Simulation summary

Al3PAsSb (P3m1) (on the lattice of Ga3PAsSb) was studied in PET-OMat-S (machine-learned potential), where its shear modulus (Hill average) equals 34.40 GPa, its Young's modulus (Hill average) equals 86.72 GPa, its elastic constant C11 equals 108.4 GPa, its elastic constant C12 equals 34.76 GPa, its elastic constant C13 equals 33.49 GPa and its elastic constant C33 equals 123.5 GPa.
cubic indium monophosphide (F-43m, no. 216) was studied in GFN1-xTB (tight binding), where its shear modulus (Hill average) equals 26.07 GPa, its Young's modulus (Hill average) equals 69.34 GPa and its energy relative to the R-3m structure equals -64.00 meV/atom. In the lab, it shows a shear modulus of 34 GPa and a Young's modulus of 86 GPa.
ScRuNi2O6 (R3, no. 146) was studied in PET-OMat-S (machine-learned potential) (remark: not the ground state), where its shear modulus (Hill average) equals 74.85 GPa, its Young's modulus (Hill average) equals 196.0 GPa, its elastic constant C11 equals 271.2 GPa, its elastic constant C12 equals 131.3 GPa, its elastic constant C13 equals 123.1 GPa and its elastic constant C33 equals 247.5 GPa.
Within PBE, wurtzite gallium monoarsenide (P63mc, no. 186) is found to have a shear modulus (Hill average) of 38.65 GPa, a Young's modulus (Hill average) of 95.70 GPa, an elastic constant C11 of 118.3 GPa, an elastic constant C12 of 39.60 GPa, an elastic constant C13 of 24.31 GPa and an elastic constant C33 of 135.0 GPa. Experiment gives GaAs (F-43m) a Young's modulus of 123 GPa. Experiment gives GaAs (phase not stated) a shear modulus of 46.6 GPa (isotropic average).
Within MACE-MPA-0 (machine-learned potential), ZrCu2Hg (Fm-3m) is found to have a shear modulus (Hill average) of 48.42 GPa, a Young's modulus (Hill average) of 128.0 GPa, an elastic constant C11 of 150.6 GPa, an elastic constant C12 of 104.6 GPa, an elastic constant C44 of 79.25 GPa and a Poisson's ratio (Hill average) of 0.322.
NaKHgTe2 (P-4m2) was studied in PBEsol (remark: doubtful), where its shear modulus (Hill average) equals 3.09 GPa, its Young's modulus (Hill average) equals 8.88 GPa, its elastic constant C11 equals 27.45 GPa, its elastic constant C12 equals 23.11 GPa, its elastic constant C13 equals 20.42 GPa and its elastic constant C33 equals 32.17 GPa.
IrCoSi2 (Pmn21, no. 31) was studied in MACE-MPA-0 (machine-learned potential) (remark: doubtful: it relaxed to a cell whose proportions differ from the given one's by over 8%), where its shear modulus (Hill average) equals 89.95 GPa, its Young's modulus (Hill average) equals 232.7 GPa, its Poisson's ratio (Hill average) equals 0.293, its longitudinal speed of sound in a polycrystal equals 5.650 km/s, its transverse speed of sound in a polycrystal equals 3.055 km/s and its elastic Debye temperature equals 429.1 K.
simple cubic elemental bismuth (Pm-3m, no. 221) was studied in PET-OMat-S (machine-learned potential), where its shear modulus (Hill average) equals 18.04 GPa, its Young's modulus (Hill average) equals 47.67 GPa, its elastic constant C11 equals 96.78 GPa, its elastic constant C12 equals 18.22 GPa, its elastic constant C44 equals 10.07 GPa and its Poisson's ratio (Hill average) equals 0.321. Experimentally, Bi (R-3m) has a Poisson's ratio of 0.33 (isotropic). Experimentally, Bi (rhombohedral, R-3m) has a shear modulus of 12.4 GPa and a Young's modulus of 32 GPa.
Within PET-OMAD-S (machine-learned potential), NbMo (Cmmm, no. 65) is found to have a shear modulus (Hill average) of 58.84 GPa, a Young's modulus (Hill average) of 160.9 GPa, a Poisson's ratio (Hill average) of 0.367, a longitudinal speed of sound in a polycrystal of 5.404 km/s, a transverse speed of sound in a polycrystal of 2.474 km/s and an elastic Debye temperature of 327.3 K. In the lab, Nb0.5Mo0.5 (alloy, bcc, Im-3m) shows a Debye temperature of 380 K (calorimetric).
Pt4CuAl10 (I4/mmm, no. 139) was studied in SevenNet-l3i5 (machine-learned potential), where its shear modulus (Hill average) equals 16.47 GPa, its Young's modulus (Hill average) equals 47.16 GPa, its elastic constant C11 equals 141.3 GPa, its elastic constant C12 equals 92.24 GPa, its elastic constant C13 equals 108.3 GPa and its elastic constant C33 equals 132.0 GPa.
Within SevenNet-0 (machine-learned potential), Ca3BaO (Pm-3m, no. 221) is found to have a shear modulus (Hill average) of 8.78 GPa, a Young's modulus (Hill average) of 23.79 GPa, an elastic constant C11 of 30.11 GPa, an elastic constant C12 of 26.05 GPa and an elastic constant C44 of 20.52 GPa.
dimagnesium plumbide (P-3m1, no. 164) was studied in PET-MAD-S 1.6 (machine-learned potential), where its shear modulus (Hill average) equals 15.42 GPa, its Young's modulus (Hill average) equals 40.82 GPa, its elastic constant C11 equals 60.28 GPa, its elastic constant C12 equals 26.67 GPa, its elastic constant C13 equals 26.57 GPa and its elastic constant C33 equals 66.72 GPa. When Mg2Pb (Fm-3m) is measured, the shear modulus is 28.3 GPa and the Young's modulus is 68.2 GPa.
Within MACE-MPA-0 (machine-learned potential), Ba2TaIrO6 (P4/mmm) is found to have a shear modulus (Hill average) of 72.44 GPa, a Young's modulus (Hill average) of 188.7 GPa, an elastic constant C11 of 257.3 GPa, an elastic constant C12 of 106.8 GPa, an elastic constant C13 of 109.9 GPa and an elastic constant C33 of 266.7 GPa.
vacancy-ordered double perovskite rubidium hexabromostannate(IV) (on the lattice of K2SnBr6) was studied in PBE, where its shear modulus (Hill average) equals 6.18 GPa, its Young's modulus (Hill average) equals 16.00 GPa, its elastic constant C11 equals 18.49 GPa, its elastic constant C12 equals 10.18 GPa and its elastic constant C44 equals 8.07 GPa. Experiment gives unstrained Rb2SnBr6 (Fm-3m) a C11 of 19 GPa (Brillouin scattering / ultrasonics), a C12 of 10.4 GPa (Brillouin scattering / ultrasonics) and a C44 of 8.4 GPa (Brillouin scattering / ultrasonics).
Within PET-OMat-S (machine-learned potential), InBP2 (P-4m2, no. 115) is found to have a shear modulus (Hill average) of 47.18 GPa, a Young's modulus (Hill average) of 121.0 GPa, an elastic constant C11 of 150.5 GPa, an elastic constant C12 of 48.38 GPa, an elastic constant C13 of 66.68 GPa and an elastic constant C33 of 173.2 GPa.
AuSbTe2 (P3m1, no. 156) was studied in SevenNet-0 (machine-learned potential), where its shear modulus (Hill average) equals 1.93 GPa, its Young's modulus (Hill average) equals 5.70 GPa, its elastic constant C11 equals 44.14 GPa, its elastic constant C12 equals 37.62 GPa, its elastic constant C13 equals 30.72 GPa and its elastic constant C33 equals 42.28 GPa.